Calculated properties

FeNiSe (P-3m1) (constrained to the FeNiTe lattice) was studied in SOGGA, where its net magnetic moment equals 0.99 μB/atom. BaIrSiO6 (P312) (on the lattice of BaIrGeO6) was studied in revTPSS, where its net magnetic moment equals 0.27 μB/atom. Within mBJ, RbCrTeO6 (P312) is found to have a net magnetic moment of 0.11 μB/atom. Within DFT (r2SCAN), HoGa2 (Fd-3m) (constrained to the HoAl2 lattice) (remark: doubtful: the cells may be in different spin or electronic states, so their differences needn't come from the stated change) is found to have a net magnetic moment of 1.23 μB/atom. Zr2Nb3CrN6 (P3m1) (moments aligned ferromagnetically) was studied in HSE03, where its net magnetic moment equals 0.16 μB/atom. Cr3Rh13 (Amm2) (at 8 GPa) was studied in DFT (r2SCAN), where its net magnetic moment equals 0.29 μB/atom. pyrochlore Lu2V2O7 (Fd-3m) (at a pressure of 4 GPa) was studied in revTPSS, where its net magnetic moment equals 0.18 μB/atom. Experiment gives Lu2V2O7 (Fd-3m) a net moment of 0.176 μB/atom (at 5 K, by magnetisation measurements, on a polycrystal). Within DFT (r2SCAN), CuZrF6 (I4/m) is found to have a net magnetic moment of 0.12 μB/atom. Within HSE12s, KIn2TiCl6 (R3) is found to have a net magnetic moment of 0.10 μB/atom. Within HSE03, Ti2Fe2Rh2SiAl (P-4m2) is found to have a net magnetic moment of 0.12 μB/atom. Ta4ReS10 (Cm) (on the lattice of Ta4ReSe10) was studied in r²SCAN+rVV10 (remark: doubtful), where its net magnetic moment equals 0.13 μB/atom. Within DFT (r2SCAN), CoNi4Ru2Al4 (P3m1) is found to have a net magnetic moment of 0.32 μB/atom. Fe4CoIn2 (R-3m) was studied in PBEsol+SOC, where its net magnetic moment equals 1.44 μB/atom. HfNb2TiO8 (P2/m) was studied in DFT (LDA), where its net magnetic moment equals 0.08 μB/atom. Mo2IrCo5 (Amm2) (+0.75% shear deformation between [010] and [100]) was studied in DFT (r2SCAN), where its net magnetic moment equals 0.47 μB/atom. Ti2Co3Ag2 (R3m) was studied in DFT-PBEsol (remark: doubtful: two programs disagree under PBEsol), where its net magnetic moment equals 0.33 μB/atom.